HSE06 run on RuRh(101̄1) surface (P3̄m1), 9.0 Å thick film (remark: doubtful: it includes the strain energy of another functional's geometry) finished: E_surf = 3.16 J/m2
HSEsol run on RuFeIr₃ (C2/m) finished: net magnetic moment μ = 0.72 μ_B/atom
PBEsol run on ScSe (P6₃/mmc), Bᵢ⁰, calculated in a cell of 36 atoms finished: maximum change in position of a host atom = 0.192 Å
r²SCAN run on Ag₃Zn₃Ga₂(010) surface (C2/m), 8.5 Å thick film finished: WF = 4.21 eV
HSE06 run on ordered In₀.₅Al₀.₅S(010) surface (Ima2), 18.0 Å thick film finished: E_surf = 0.36 J/m2
r2SCAN+rVV10 run on VMo2NbSe8 (P-6m2), neutral H interstitial, 36-atom cell, from the pure elements finished: formation energy = 0.08 eV
HSE06 run on SrLaAu3 (Cmcm), (110) surface, 7.9 Å film finished: theoretical E_gap = 0.00 eV
OFR2 run on Cu₃AsS₄ (P4̄3m), Au_As, 1 of 4 replaced (remark: doubtful: it includes the strain energy of another functional's geometry) finished: ΔE_sub = 0.62 eV
optB88-vdW run on CaCuPtGe₂ (I4̄m2), Pt_Ge⁰, 25-atom supercell, elemental reference states (remark: doubtful: it includes the strain energy of another functional's geometry) finished: formation energy = -0.03 eV
r²SCAN run on NbWMo₂Co₁₂ (Imm2), V_Co⁰ (site 2 of 6), calculated in a cell of 32 atoms (remark: doubtful) finished: average displacement of first-nearest-neighbor atoms away from the defect site = -0.021 Å, maximum change in position of a host atom = 0.105 Å
HSE06 run on wolframite-type NiMoO₄(001) surface (P2/c), 7.3 Å thick film (remark: not the ground state) finished: net magnetic moment μ = 0.33 μ_B/atom
HSE06+D3(BJ) run on Hf₂TiSe₃Te₃ (P3m1), Bi_Te (site 1 of 3), 1 of 12 replaced finished: DOS near EF (about ±0.4 eV) = 0.189 states/eV per atom
PBEsol run on BaPt₂Cd₄ (P4₂/mnm), Hg_Cd, 1 of 16 replaced finished: ΔE_sub = 0.08 eV
r2SCAN+D3(BJ)-ATM run on YAgAl (P6̄m2) finished: average volume per atom = 21.4 Å^3/atom
HSE12s run on Cd₂HgTe₃(010) surface (Cmc2₁), 11.9 Å thick film finished: theoretical Eg (direct) = 1.691 eV
r2SCAN+D3(BJ)-ATM run on CaPd₂Zn₂(100) surface (I4/mmm), 4.1 Å thick film (remark: doubtful: it includes the strain energy of another functional's geometry) finished: E_surf = 1.21 J/m2
HISS run on MgPd₄Sn₂(0001) surface (R3̄m), 14.5 Å thick film finished: WF = 4.42 eV
HSE06 run on Ca9In4 (I4/m) finished: DOS near EF (about ±0.4 eV) = 0.633 states/eV per atom
PBEsol run on Au₄Al(110) surface (I4/m), 10.2 Å thick film finished: E_surf = 0.97 J/m2
r²SCAN run on Zr2PtNi3Si4 (P-4m2), neutral Zr-on-Si antisite (site 2 of 3), 40-atom cell, from the pure elements finished: formation energy = 2.20 eV
rVV10 run on HfSn₂Se₆ (R3̄), freestanding sheet, N = 2 layers finished: ionisation energy = 6.17 eV
DD-r2SCANH run on ScNiAlO₄ (Imma), V_O⁰ (4-fold site), calculated in a cell of 28 atoms (remark: not the ground state) finished: theoretical maximum gap around the Fermi energy = 3.012 eV, theoretical energy of the lowest unoccupied state relative to the highest occupied state = 3.012 eV, total magnetic moment per cell = 8 Bohr magnetons, maximum site-projected spin moment = 1.756 Bohr magnetons
r²SCAN run on Ir2CoZn (R3m), (11-20) surface, 5.4 Å film (remark: doubtful) finished: WF = 4.72 eV
sX-LDA run on ordered InP₀.₈Sb₀.₂ (Imm2) finished: theoretical E_gap = 0.17 eV
r²SCAN run on post-perovskite MgGeO3 (Cmcm), C substituting for O (4-fold site), 1 in 30 (remark: doubtful: two programs disagree under PBEsol) finished: maximum site-projected spin moment = 1.088 Bohr magnetons
PET-OMAD-S (machine-learned potential) run on Hg₂V₂O₇ (C2/m) finished: average volume per atom = 14.5 Å^3/atom; vs measured: Hg2V2O7 (Pnma): volume 12.73 Å³/atom (diffraction)
r²SCAN run on Ni₂Mo₃O₈ (P6₃mc) finished: maximum site-projected spin moment = 1.666 Bohr magnetons; vs measured: ordered moment 1.1 μB (hexagonal, polar honeycomb M2Mo3O8 type, single crystal, for Ni, 2 K, single-crystal neutron diffraction)
PBEsol run on chalcopyrite ZnSnSb₂, Ta_Sn, 1 of 8 replaced finished: total magnetic moment per cell = 0.926 Bohr magnetons, maximum site-projected spin moment = 0.471 Bohr magnetons
PBEsol+D3(BJ) run on CsSn2Br5 (Fmmm), neutral Br interstitial, 32-atom cell, from the pure elements (remark: doubtful: it includes the strain energy of another functional's geometry) finished: formation energy = 0.13 eV
LDA run on Pd₂Ge (P31m), Pb_Ge (site 1 of 2), 1 of 9 replaced (remark: doubtful: it includes the strain energy of another functional's geometry) finished: ΔE_sub = 1.90 eV
r2SCAN+SOC run on MgCu8In3 (P3m1), Pb substituting for In (next to 12 Cu, 3 In and 1 Mg), 1 in 9 (remark: doubtful: it includes the strain energy of another functional's geometry) finished: ΔE_sub = 0.86 eV
AM05 run on Co2P2O7 (P21/c), neutral O vacancy (site 4 of 4), 44-atom cell (remark: not the ground state) finished: total magnetic moment per cell = 24 Bohr magnetons, maximum site-projected spin moment = 2.636 Bohr magnetons